First-principles data

PBEsol+SOC run on HfCrPt6 in P4/mmm finished: net magnetization = 0.4 μB per atom
GGA-PBEsol run on FeCoRuGe in P3m1, P3m1 order with 67% unlike pairs finished: net magnetization = 1.2 μB per atom [observed: FeCoRuGe (F-43m): saturation moment per atom = 1.25 μB (5 K, isothermal magnetisation)]
HSE run on TaRuCoGa in P-42m finished: net magnetization = 0.3 μB per atom
HSE run on Li3UO4 in Pmmm finished: net magnetization = 0.1 μB per atom